compound	symmetry	system	functional	remark	result	measured
Cr8O21	P1, No. 1	-	DFT-r2SCAN	-	largest atomic moment 2.17 μB; magnetisation 0.00 T; lead of parallel spins over the best other order -27 meV per magnetic atom	-
CdI2-type hafnium diselenide	-	-	DFT-HSE06	-	calculated band gap 1.0 eV	band gap = 1.1 eV
Au2S	Pn-3m	-	DFT-r2SCAN	-	bulk modulus 78 GPa	bulk modulus = 16.4 GPa (cubic cuprite-type, powder, 300 K, diamond-anvil cell synchrotron XRD)
corundum (alumina)	-	-	DFT-r2SCAN	-	lattice thermal conductivity in its best direction at 300 K by the Boltzmann equation in r2SCAN 38.14 W/(m K)	-
GaSI	I4_1/a, No. 88	-	r2SCAN+rVV10	-	bulk modulus 13 GPa	-
Chevrel phase LiMo6Se8	R-3	-	DFT-r2SCAN	-	volume 21 Å³ per atom	-
LiMn2Al8	Cm, No. 8	-	DFT-r2SCAN	-	formation energy -0.2 eV per atom	-
Y2Ni5Zn12	R-3m	-	DFT-r2SCAN	-	formation energy -0.3 eV per atom	-
CaPdSi	P2_1/c, No. 14	-	r2SCAN with the coupling to phonons	-	Sommerfeld coefficient γ in r2SCAN, with any correction for spin-orbit coupling 4.07 mJ/(mol K²)	-
SrMgBi2	I4/mmm, No. 139	(103) slab	DFT-r2SCAN	-	surface energy 0.5 J/m²	-
gallium(II) sulfide	R3m, No. 160	-	Boltzmann equation in r2SCAN+D4	-	share of the lattice thermal conductivity that is tunnelling between modes at 300 K by the Boltzmann equation in r2SCAN 0.12 %; mean lattice thermal conductivity in r2SCAN with dispersion forces at 300 K 27.9 W/(m K); mean width of the phonons, as a share of their frequency, at 300 K by the Boltzmann equation in r2SCAN 0.47 %; lattice thermal conductivity in its worst direction at 300 K by the Boltzmann equation in r2SCAN 2.47 W/(m K); ratio of the best direction's lattice thermal conductivity to the worst's at 300 K by the Boltzmann equation in r2SCAN 16.49	GaS (P63/mmc): thermal conductivity = 10 W/(m K) (single crystal, in the basal plane, 295 K, steady-state heat flow)
δ-AuSn	-	-	DFT (LDA)	-	volume 22 Å³ per atom	volume = 22.35 Å³/atom (diffraction)
Ag2Zn3	C2/m, No. 12	-	r2SCAN+rVV10	-	density 9.14 g/cm³; energy above competing phases 26 meV/atom; cohesive energy 2.31 eV/atom; states at Fermi level 0.21 per eV per atom	-
TlAs3O8	P-3	-	DFT-r2SCAN	-	lattice thermal conductivity in its best direction at 300 K by the Boltzmann equation in r2SCAN 1.57 W/(m K)	-
TiMoB	Cmcm, No. 63	-	G0W0@r2SCAN	-	lifetime of electrons at 2 eV by G0W0 10.8 fs; inelastic mean free path of electrons at 2 eV by G0W0 4.4 nm; inelastic mean free path of electrons at 5 eV by G0W0 0.7 nm; lifetime of holes at 2 eV by G0W0 6.2 fs; inelastic mean free path of holes at 2 eV by G0W0 1.5 nm	-
Tl2SeCl4	P4/mmm, No. 123	(111) slab	DFT-r2SCAN	-	surface energy 0.1 J/m²	-
calcite-type sodium nitrate	-	-	Boltzmann equation in r2SCAN+rVV10	-	mean width of the phonons, as a share of their frequency, at 300 K by the Boltzmann equation in r2SCAN 17.30 %	-
Ti2SiC MAX phase	-	-	DFT-r2SCAN	-	root-mean-square Fermi velocity 5.36 10⁵ m/s; plasma frequency along a 4.90 eV; plasma frequency along b 4.90 eV; plasma frequency along c 4.52 eV	-
dicobalt germanide	Pnma, No. 62	-	r2SCAN, for the best-conducting or the mean polarisation	above a zero of ε1 at 1.20 eV that is too damped to count	energy of the lowest plasmon for the best-conducting or the mean polarisation 21.63 eV	-
Ba5Cr5O14	P-3m1, No. 164	-	r2SCAN+U	-	net magnetic moment 0.0 μB per atom	-
Mg2ZnSeS2	Cmc21	-	r2SCAN with the gap of HSE06, with independent particles	-	film's extinction coefficient k at 532 nm 0.00; film's refractive index n at 532 nm 2.22	-
β-SrSi2	I41/amd	-	DFT-r2SCAN	-	shear modulus 42 GPa; Young's modulus 102 GPa	-
Th3UN6	R-3, No. 148	(21-31) slab	DFT-r2SCAN	-	surface energy 1.3 J/m²	-
Y4SiSe3	I4/mmm, No. 139	-	DFT-r2SCAN	-	root-mean-square Fermi velocity 7.11 10⁵ m/s; plasma frequency along a 4.60 eV; plasma frequency along b 4.60 eV; plasma frequency along c 3.53 eV	-